DFT results

crystal  space group  measured  functional  average volume per atom [Å³/atom]
AlAu$_4$  P2$_1$3, #198  volume = 16.59 Å³/atom (diffraction)  DFT (PBEsol)  16.6
Hg$_2$Cd$_2$MgTe$_5$  R3m, #160  -  PET-MAD-S 1.6 (machine-learned potential)  35.0
BiSc$_2$SbTe$_6$  Pm, #6  -  HSE06+D3  31.4
Al$_4$Pt$_2$Rh  C2/m, #12  -  DFT (PBEsol)  15.0
RbKPb$_{2}$Sb$_{2}$  No. 8  -  DFT (PBEsol)  38.4
CdIn4Sb4S  R3m  -  r2SCAN meta-GGA  33.4
AgNiTi$_4$  P4/mmm, #123  -  MACE-MPA-0 (machine-learned potential)  16.0
BeCd4Se4S  I-4  -  r2SCAN meta-GGA  25.4
SnAlScZnN$_4$  Pm, #6  -  LAK  13.3
YSeS  P1, #1  -  HSE06 hybrid DFT  24.7
PtNiNb  Pmmn, #59  -  DFT (PBEsol)  14.2
AlLaGe$_2$  Cmcm, #63  -  r2SCAN meta-GGA  22.6
tetragonal lanthanum niobate  -  LaNbO4 (C2/c): volume = 13.85 Å³/atom (diffraction)  DFT (PBEsol)  13.8
ScAg2Zn  Cmcm  -  DFT (PBEsol)  17.2
InAg$_4$Au  Cmmm, #65  -  SevenNet-0 (machine-learned potential)  18.7
L12 Cu$_3$Ag  Pm-3m, #221  -  r2SCAN meta-GGA  13.0
AlCuPtRu  Pmmm, #47  -  r2SCAN meta-GGA  13.3
In$_3$AlGa$_4$As$_4$Sb$_4$  Cm, #8  -  r2SCAN meta-GGA  28.6
Fe3Co5Ni2  Cm  -  DFT (PBEsol)  10.6
P2S3  P21/c  -  HSE06+D3  24.0
AlB2-type yttrium diboride  -  volume = 11.98 Å³/atom (diffraction)  PET-OMat-S (machine-learned potential)  12.1
Ni$_2$HfTe$_3$  C2/m, #12  -  r²SCAN+rVV10  22.8
delafossite copper aluminum oxide  R-3m, #166  volume = 10.04 Å³/atom (diffraction)  DFT (PBEsol)  9.9
NbTaZrN  P4mm, #99  -  DFT (PBEsol)  15.0